According to r²SCAN+rVV10, CdIn2SnSb4 (I-42m) has a volume of 34.5 Å3/atom. At the r²SCAN+rVV10 level, Ge$_2$Sb$_2$Se$_7$ (#59) shows a volume of 27.8 Å3/atom. According to r²SCAN+rVV10, Ni$_3$TiTe$_5$ (#194) has a volume of 23.4 Å3/atom. According to r2SCAN, Ca$_3$AgRuO$_6$ (#167) has a volume of 12.7 Å3/atom. At the r²SCAN+rVV10 level, LiCu10Ta4Ni2S16 (P-4m2) shows a volume of 19.5 Å3/atom. At the r2SCAN level, RaSnWO$_6$ (#14) shows a volume of 14.7 Å3/atom. At the r2SCAN level, Ta$_2$Cu (#139) (spin-paired calculation) shows a volume of 16.0 Å3/atom. At the r²SCAN+rVV10 level, Au$_2$O$_3$Se$_3$S (#1) shows a volume of 20.9 Å3/atom. At the r2SCAN level, KNaTiF$_6$ (#216) shows a volume of 15.5 Å3/atom. At the r2SCAN level, Sm$_4$EuNi$_3$C (#63) shows a volume of 22.4 Å3/atom. At the r2SCAN level, CuGaAlPN4 (Pc) shows a volume of 10.3 Å3/atom. According to r²SCAN+rVV10, CuGaGeP$_3$ (#14) has a volume of 18.9 Å3/atom. According to r²SCAN+rVV10, Bi$_2$NiS$_5$ (#2) has a volume of 22.5 Å3/atom. According to r²SCAN+U, BaNi2Cl6 (P-1) has a volume of 26.3 Å3/atom. According to r²SCAN+rVV10, GeBN2Cl (P1) has a volume of 17.2 Å3/atom. According to r²SCAN+U, NiTeO4 (P-421m) has a volume of 10.9 Å3/atom. According to r²SCAN+rVV10, MgAl$_2$TiO$_6$ (#33) has a volume of 9.8 Å3/atom. According to r²SCAN+U, V$_2$O$_3$ (#60) has a volume of 9.8 Å3/atom. When V2O3 (R-3c) is measured, the volume is 9.88 Å³/atom (diffraction). At the HSEsol level, CsLi$_3$TiS$_4$ (#215) shows a volume of 27.3 Å3/atom. According to r2SCAN, Mo$_2$MnAl$_2$B$_2$ (#65) has a volume of 11.8 Å3/atom. According to r2SCAN, Mn$_3$CdN (#221) has a volume of 13.3 Å3/atom. At the r²SCAN+U level, Sr$_2$Ti$_2$AsF$_5$ (#129) shows a volume of 17.0 Å3/atom. According to r2SCAN, GeO$_2$ (#12) has a volume of 13.0 Å3/atom. Experiment gives GeO2 (P42/mnm) a volume of 9.26 Å³/atom (diffraction). At the r2SCAN level, In (I41/amd) shows a volume of 27.1 Å3/atom. In the lab, In (I4/mmm) shows a volume of 26.14 Å³/atom (diffraction).